Simulation summary

[r²SCAN+rVV10] MgBi2 (Cmcm): volume = 28.9 A^3/atom
[r²SCAN+rVV10] Sb2S5 (P21/c): volume = 25.0 A^3/atom
[r²SCAN] cubic NiBe5 (F-43m): volume = 8.1 A^3/atom
[r²SCAN] orthorhombic rubidium metasilicate (Rb2SiO3) (Cmcm): volume = 18.4 A^3/atom; vs measured: Rb2SiO3 (P21/c): volume 19.01 Å³/atom (diffraction)
[r²SCAN] tetragonal Mg3Ga9O16 (P-4m2): volume = 10.5 A^3/atom
[r²SCAN] tetragonal Fe2Pd (I4/mmm): volume = 13.2 A^3/atom
[r²SCAN] tetragonal RuOsGa2Al2 (P4/mmm): volume = 13.8 A^3/atom
[r²SCAN+U] wolframite-type nickel molybdate: volume = 10.6 A^3/atom
[r²SCAN] cubic K3CuO (Pm-3m): volume = 29.1 A^3/atom
[r²SCAN] V3Ru5CuGe (R-3m): volume = 13.2 A^3/atom
[r²SCAN] orthorhombic SrFe2OS2 (Pmmn): volume = 18.7 A^3/atom
[r²SCAN] orthorhombic AlGePN4 (I2_12_12_1): volume = 10.2 A^3/atom
[r²SCAN] monoclinic K2SnNb3O8F (Cm): volume = 13.3 A^3/atom
[r²SCAN] hexagonal AuVS2 (P6_3/mmc): volume = 17.2 A^3/atom; vs measured: volume 16.49 Å³/atom (diffraction)
[r²SCAN+rVV10] tetragonal Rb2MgSnTe4 (I-42m): volume = 35.7 A^3/atom
[r²SCAN] tetragonal ScTaCo2Bi2 (I-42d): volume = 18.9 A^3/atom